C6H12F6O8S4Sr (C2/c): calculated and measured properties

Volume
- calculated, r²SCAN+rVV10: 11.11 Å³/atom
- lab: 12.12 Å³/atom (143 K, diffraction)